Computed values

intermetallic Cu4In3Sn [Pmm2], +2.4% strain applied along the [001] axis | MACE-MPA-0 (machine-learned potential) | volume: 18.4 Å³/atom
Mg3Hg2ZnTe6 (magnesium mercury zinc telluride) [P3m1] | rVV10+SOC | volume: 34.4 Å³/atom
InGaAlN3 (indium gallium aluminum nitride) [P3m1], +3.6% strain applied along the [0001] axis | DFT-PBEsol | volume: 12.6 Å³/atom
ordered Sc0.75Ga0.125Al0.125N [P3m1] | DFT-PBEsol | volume: 12.5 Å³/atom
Na5LiF6 (sodium lithium fluoride) [C2/m], -1% strain applied along the [100] axis | DFT-PBE | volume: 12.1 Å³/atom
Mg2ZnO3 (magnesium zinc oxide) [P-6m2] | DFT-r2SCAN | volume: 11.1 Å³/atom
ordered GaSe0.5S0.5 [P63mc] | PET-MAD-S 1.6+D3(BJ) (machine-learned potential) | volume: 22.9 Å³/atom
MnP-type CrP [Pnma], +0.75% biaxial strain in the (001) plane | DFT-r2SCAN | volume: 12.1 Å³/atom; vs observed: unstrained CrP (Pnma): volume = 12.47 Å³/atom (diffraction)